{"compound": "La3MgAl2", "space_group": "P4/mmm", "method": "r²SCAN", "average volume per atom [Å^3/atom]": 29.0}
{"compound": "BaEuHfZrO6", "space_group": "#216", "method": "HSE", "average volume per atom [Å^3/atom]": 14.4}
{"compound": "RhAs", "space_group": "Pnma", "observed": "volume = 15.09 Å³/atom (diffraction)", "method": "r²SCAN", "average volume per atom [Å^3/atom]": 15.6}
{"compound": "Co16FeGe7O32", "space_group": "#8", "method": "HSE", "average volume per atom [Å^3/atom]": 10.3}
{"compound": "Sc2Sn2O7", "space_group": "#59", "method": "r2SCAN+rVV10", "average volume per atom [Å^3/atom]": 11.4}
{"compound": "PbZr2O2", "space_group": "#139", "method": "GGA-PBEsol", "average volume per atom [Å^3/atom]": 15.9}
{"compound": "Cu2CdGeTeS3", "space_group": "#8", "method": "r2SCAN+rVV10", "average volume per atom [Å^3/atom]": 21.5}
{"compound": "Zn26GaS27", "space_group": "#216", "method": "r2SCANh", "average volume per atom [Å^3/atom]": 19.8}
{"compound": "ZrFe4Si2", "space_group": "P42/mnm", "system": "no spin", "method": "r²SCAN", "average volume per atom [Å^3/atom]": 12.3}
{"compound": "Pr3Si2S8I", "space_group": "C2/c", "observed": "volume = 23.64 Å³/atom (diffraction)", "method": "r2SCAN+rVV10", "average volume per atom [Å^3/atom]": 24.1}
{"compound": "ZrGeO4", "space_group": "#216", "observed": "ZrGeO4 (I41/a): volume = 10.41 Å³/atom (diffraction)", "method": "r²SCAN", "average volume per atom [Å^3/atom]": 25.6}
{"compound": "La2MgSb2", "space_group": "#139", "method": "r²SCAN", "average volume per atom [Å^3/atom]": 31.3}
{"compound": "MnPd2", "space_group": "#62", "method": "r²SCAN", "average volume per atom [Å^3/atom]": 14.8}
{"compound": "B2 TiRu", "space_group": "Pm-3m", "observed": "volume = 14.47 Å³/atom (diffraction)", "method": "r²SCAN", "average volume per atom [Å^3/atom]": 14.4}
{"compound": "LaIn7Al24P32", "space_group": "#215", "method": "r2SCANh", "average volume per atom [Å^3/atom]": 21.9}
{"compound": "AgCu7Ge8O8N8", "space_group": "#8", "method": "r2SCANh", "average volume per atom [Å^3/atom]": 13.3}
{"compound": "spinel CuInSnS4", "space_group": "#74", "method": "r²SCAN", "average volume per atom [Å^3/atom]": 20.8}
{"compound": "Ni2SbTe2", "space_group": "#194", "observed": "volume = 20.75 Å³/atom (diffraction)", "method": "r2SCAN+rVV10", "average volume per atom [Å^3/atom]": 20.8}
{"compound": "Nb3Be3Ga2", "space_group": "#63", "method": "r²SCAN", "average volume per atom [Å^3/atom]": 13.4}
{"compound": "Cs2LiPSe4", "space_group": "#70", "method": "r²SCAN", "average volume per atom [Å^3/atom]": 34.4}
{"compound": "Cu2HgSiS4", "space_group": "I-42m", "method": "r2SCAN+rVV10", "average volume per atom [Å^3/atom]": 18.9}
{"compound": "TiTa3C4", "space_group": "#221", "method": "r²SCAN", "average volume per atom [Å^3/atom]": 10.9}
{"compound": "ScNbN2", "space_group": "#194", "method": "HSE", "average volume per atom [Å^3/atom]": 10.6}
{"compound": "CaFe2O4", "space_group": "#63", "method": "r2SCAN+U", "average volume per atom [Å^3/atom]": 10.7}